Benchmark for cristobalite-like GeSe2 (I-42d)

Lattice constant c. Calculations give 9.611 Å with PBEsol, 10.17 Å with rVV10 and 9.931 Å with rev-vdW-DF2. In the lab it is 9.691 Å (powder X-ray diffraction).

Lattice constant a. Calculations give 5.787 Å with PBEsol, 5.71 Å with rVV10 and 5.713 Å with rev-vdW-DF2. In the lab it is 5.731 Å (powder X-ray diffraction).